orthorhombic CrGaS2I2 (space group Pmm2) by HSEsol → largest local magnetic moment (spin contribution) 3.116 μB
NiAs-type manganese monoselenide by PBE → largest local magnetic moment (spin contribution) 4.036 μB
tetragonal Eu4SnSb2 (space group I-42d) by PBE+U → largest local magnetic moment (spin contribution) 6.750 μB
orthorhombic Eu2CrMnAs4 (space group Imm2) by PBE → largest local magnetic moment (spin contribution) 6.658 μB
rhombohedral ordered W0.5Mo0.5Zn6 (space group R-3m), -1.5% (0001) biaxial strain by PW91 → largest local magnetic moment (spin contribution) 0.182 μB, strain energy 6.598 meV/atom, average in-plane stress (tensile positive) -3.889 GPa
orthorhombic H2MnFeO4 (space group Pmc2_1), under 6 GPa by HSE06 → largest local magnetic moment (spin contribution) 4.162 μB
C2/c iron(II) metasilicate clinopyroxene, ferromagnetically ordered by PBEsol → largest local magnetic moment (spin contribution) 3.549 μB
orthorhombic KFeCrF6 (space group Imma) by PBE+U → largest local magnetic moment (spin contribution) 3.780 μB
CoSbO4 (space group I-4m2), +1.6% biaxial strain in the (100) plane, other dimensions held by PBEsol (remark: doubtful) → largest local magnetic moment (spin contribution) 0.929 μB
CrBr3 (chromic bromide), 2D slab, isotropic in-plane strain of +0.5% by r²SCAN+rVV10 → largest local magnetic moment (spin contribution) 3.014 μB
cubic CoNi5O8 (space group F-43m) by r²SCAN → largest local magnetic moment (spin contribution) 2.920 μB
tetragonal Gd2O2Te (gadolinium oxytelluride) (space group I4/mmm) by PBE0 → largest local magnetic moment (spin contribution) 6.851 μB
orthorhombic Sr4VCr6O16 (space group Imm2) by r²SCAN → largest local magnetic moment (spin contribution) 2.800 μB
orthorhombic NaVFeF7 (space group Cmcm) by PBE+U → largest local magnetic moment (spin contribution) 4.430 μB
BaMn3Co4O12 (space group Im-3) by PBE+U → largest local magnetic moment (spin contribution) 3.950 μB
orthorhombic CsFeSe2 (space group Immm), (001)-layered antiferromagnetic order by PBE → largest local magnetic moment (spin contribution) 2.445 μB, energy relative to the ferromagnetically initialized state 17.90 meV per Fe atom
orthorhombic BaTi2Mn2O9 (space group Pmmn) by PBE+U → largest local magnetic moment (spin contribution) 3.120 μB
Tl2CoP2O7 (space group P-421m) by PBE+U → largest local magnetic moment (spin contribution) 2.730 μB
cubic Cs2LiMoF6 (space group Fm-3m) by RPBE → largest local magnetic moment (spin contribution) 3.012 μB
orthorhombic Ba2LuNi3O7 (space group Pmmm) by PBE+U → largest local magnetic moment (spin contribution) 1.680 μB
cubic CoAl2O4 (cobalt(II) aluminate) (space group Fd-3m) by LDA (remark: not the ground state) → largest local magnetic moment (spin contribution) 2.492 μB; vs experiment: ordered moment = 2.4 μB (spinel, powder, for Co, 1.6 K, zero-field 59Co NMR with measured hyperfine coupling)
Ag5CrNi4O10 (space group P-1) by r²SCAN → largest local magnetic moment (spin contribution) 2.990 μB
trigonal LiCrPBr (space group P3m1), +4.5% (0001) biaxial strain, out-of-plane dimension fixed by PBE → largest local magnetic moment (spin contribution) 2.830 μB
monoclinic CaLaCr3O7 (space group P2_1) by PBE+U → largest local magnetic moment (spin contribution) 2.910 μB
rhombohedral TiYSc2O6 (space group R32), under 5 GPa by mBJ → largest local magnetic moment (spin contribution) 0.871 μB
hexagonal CaMnN2 (space group P6_3/mmc), (10-10)-layered antiferromagnetic order by rSCAN → largest local magnetic moment (spin contribution) 2.893 μB
rhombohedral Bi2FeAlO6 (space group R3) by vdW-DF-C09 → largest local magnetic moment (spin contribution) 3.917 μB
monoclinic AgCrO2 (silver chromium dioxide) (space group C2/m), -3% (100) biaxial strain, out-of-plane dimension fixed by optB88-vdW → largest local magnetic moment (spin contribution) 2.520 μB
Na2VGeO5 (space group P4/nmm) by r²SCAN → largest local magnetic moment (spin contribution) 1.020 μB
rhombohedral LuCoMnO4 (space group R3m) by WC → largest local magnetic moment (spin contribution) 3.652 μB
RbTl2CoO3 (space group Pmmn) by PBE+U → largest local magnetic moment (spin contribution) 2.840 μB
tetragonal Li5VP2O9 (space group I4/mcm) by PBE+U → largest local magnetic moment (spin contribution) 1.880 μB